r2SCAN+rVV10 predicts that the strontium yttrium telluride SrY2Te4 (Pnma, no. 62) has a calculated direct band gap with SOC of 0.94 eV.
DFT-r2SCAN predicts that MoTe2O7 (P2_1/c, no. 14) has a calculated direct band gap with SOC of 3.20 eV.
r2SCAN+rVV10 gives Tl2CeI4Br2 (C2/m, no. 12) a calculated direct band gap with SOC of 0.89 eV.
DFT-r2SCAN predicts that lithium orthotantalate (I4/mmm, no. 139) has a calculated direct band gap with SOC of 2.15 eV. As measured, Li3TaO4 (alloy, Fm-3m) has a smallest direct gap of 4.95 eV (diffuse reflectance).
DFT-r2SCAN gives Rb2TlZn2F7 (I4/mmm) a calculated direct band gap with SOC of 4.86 eV.
r2SCAN+rVV10 gives Cs2Na2TiTe4 (C222) a calculated direct band gap with SOC of 1.49 eV.
DFT-r2SCAN gives Rb2TeO3 (C2/m) a calculated direct band gap with SOC of 4.09 eV.
r2SCAN+rVV10 gives C10H10Br2Cl6N2Sn (P2_1/c, no. 14) a calculated direct band gap with SOC of 3.39 eV.